Calculated properties

Ba3IrC3N3 in P63/m, (0001) surface, 5.7 Å film | HSE06 | calculated E_gap: 0.8 eV
Hf2TiCrN4 in I-4m2 | PBEsol | calculated E_gap: 0.0 eV
Sr2BiI in R-3m | HSE06 | calculated E_gap: 1.6 eV
(110) BaMg surface in P4/mmm, #123, t_film = 12.2 Å | HSE06 | calculated E_gap: 0.0 eV
Ti4MnCo5 in P4/mmm, (110) surface, 6.2 Å film | r2SCAN (remark: doubtful) | calculated E_gap: 0.0 eV
(11-20) Ni3Si4 surface in R-3m, #166, t_film = 9.0 Å | r2SCAN | calculated E_gap: 0.0 eV
(101) Ti3InAl2 surface in P4/mmm, #123, t_film = 8.4 Å | PBEsol | calculated E_gap: 0.0 eV
K2AuI2Br3 in P1 | HSE06 | calculated E_gap: 1.3 eV
tellurium(VI) oxide (TeO3) in R-3c, #167, (10-10)-oriented surface, t_film = 4.3 Å | HSE06 (remark: doubtful: the cells may differ in a second way, such as a distortion that only some of them made, so their differences needn't come from the stated change) | calculated E_gap: 3.3 eV [experiment: bulk TeO3 (VF3-type rhombohedral (phase I, beta-TeO3), R-3c): band gap = 3.25 eV (powder)]
(010) Ga2SSeTe surface in Cm, #8, t_film = 7.8 Å | HISS | calculated E_gap: 3.0 eV
(110) Sc2PtPd surface in Fm-3m, #225, t_film = 9.2 Å | r2SCAN+SOC | calculated E_gap: 0.0 eV
Hf2RhZn, (110)-oriented film, slab thickness of about 9 Å | HSEsol | calculated E_gap: 0.0 eV